Calculated properties

1. SrMg2Sn2 in I4/mmm, +2.4% uniaxial strain along [110], other dimensions held: HSE (remark: without LO-TO splitting) highest zone-center phonon 243 cm-1
2. Sr2Au in Fm-3m: r²SCAN (remark: without LO-TO splitting) highest zone-center phonon 124 cm-1
3. WMoRhPt in Pmmm: HSE (remark: without LO-TO splitting) highest zone-center phonon 227 cm-1
4. TlSbF4 in C2, ε_biax = +2% in the (001) plane, all other strains zero: MACE-MPA-0 (machine-learned potential) (remark: without LO-TO splitting) highest zone-center phonon 496 cm-1
5. Zr2NiSi in P21/m: MACE-MPA-0 (machine-learned potential) (remark: without LO-TO splitting) highest zone-center phonon 307 cm-1
6. Ca2C3 in Pnnm: GGA-PBEsol (remark: without LO-TO splitting) highest zone-center phonon 1681 cm-1
7. Sr3CoO6 in C2/m: GGA-PBEsol (remark: without LO-TO splitting) highest zone-center phonon 669 cm-1
8. KReCl6 in R-3: GGA-PBEsol (remark: without LO-TO splitting) highest zone-center phonon 375 cm-1
9. nickel germanide in P4/nmm: GGA-PBEsol (remark: without LO-TO splitting) highest zone-center phonon 284 cm-1
10. Ga6PAs5 in P3m1: r²SCAN (remark: without LO-TO splitting) highest zone-center phonon 366 cm-1
11. Nb2CSb MAX phase: GGA-PBEsol (remark: without LO-TO splitting) highest zone-center phonon 618 cm-1
12. CuScS2 in I-42d, strained +2.25% in shear between [001] and [110]: GGA-PBEsol (remark: without LO-TO splitting) highest zone-center phonon 365 cm-1
13. Ag2HgZrTe4 in I-42m: PET-OMat-S (machine-learned potential) (remark: without LO-TO splitting) highest zone-center phonon 210 cm-1
14. NiAlSb in F-43m: r²SCAN (remark: without LO-TO splitting) highest zone-center phonon 240 cm-1
15. NaNbS3 in Amm2: r²SCAN (remark: without LO-TO splitting) highest zone-center phonon 451 cm-1
16. hcp K in P63/mmc: PET-OMAD-S (machine-learned potential) (remark: without LO-TO splitting) highest zone-center phonon 80 cm-1
17. Pb3HgSeTe3 in Amm2: GFN1-xTB (tight binding) (remark: doubtful: it relaxed to a cell whose proportions differ from the given one's by over 8%; without LO-TO splitting) highest zone-center phonon 172 cm-1
18. LuAl2Si2 in P-3m1, -0.8% biaxial strain parallel to (0001): r²SCAN (remark: without LO-TO splitting) highest zone-center phonon 395 cm-1
19. titanium phosphide in Fm-3m: optB88-vdW (remark: without LO-TO splitting) highest zone-center phonon 338 cm-1
20. wurtzite cadmium telluride: GGA-PBEsol (remark: without LO-TO splitting) highest zone-center phonon 145 cm-1 [measured: CdTe (F-43m): highest zone-centre phonon 141 cm⁻¹ (Raman scattering)]
21. Zn2SiO4 in Pbam: PET-MAD-S 1.6+D3(BJ) (machine-learned potential) (remark: without LO-TO splitting) highest zone-center phonon 842 cm-1
22. CdPb3Sn2Te6 in Pm, P = 3 GPa: r²SCAN (remark: without LO-TO splitting) highest zone-center phonon 138 cm-1
23. PdSn2 in Fm-3m: HSE (remark: without LO-TO splitting) highest zone-center phonon 138 cm-1
24. LuO3 in Cmcm: GGA-PBEsol (remark: without LO-TO splitting) highest zone-center phonon 1171 cm-1
25. LaAgO3 in Ama2: SevenNet-l3i5 (machine-learned potential) (remark: without LO-TO splitting) highest zone-center phonon 557 cm-1
26. BeAgAuGeS4 in I-4: r²SCAN (remark: without LO-TO splitting) highest zone-center phonon 547 cm-1
27. Zr4RuCu in Cmmm, ε_biax = +1% in the (100) plane, all other strains zero: GGA-PBEsol (remark: without LO-TO splitting) highest zone-center phonon 220 cm-1
28. Zr5Ru3 in P4/mmm: GGA-PBEsol (remark: without LO-TO splitting) highest zone-center phonon 247 cm-1
29. InSe in C2/m, -1.5% biaxial strain in the (100) plane: HSE06+D3 (remark: without LO-TO splitting) highest zone-center phonon 229 cm-1 [measured: unstrained InSe (γ (3R), R3m): highest zone-centre phonon 225 cm⁻¹ (single crystal, A1 nonpolar mode, Raman scattering)]
30. WRu2Cu in P4/mmm: GGA-PBEsol (remark: without LO-TO splitting) highest zone-center phonon 240 cm-1
31. Lu2CoNi3 in R-3m: PET-OMat-S (machine-learned potential) (remark: without LO-TO splitting) highest zone-center phonon 278 cm-1
32. TiSnS2Se2 in Imm2: PET-OMAD-S (machine-learned potential) (remark: without LO-TO splitting) highest zone-center phonon 331 cm-1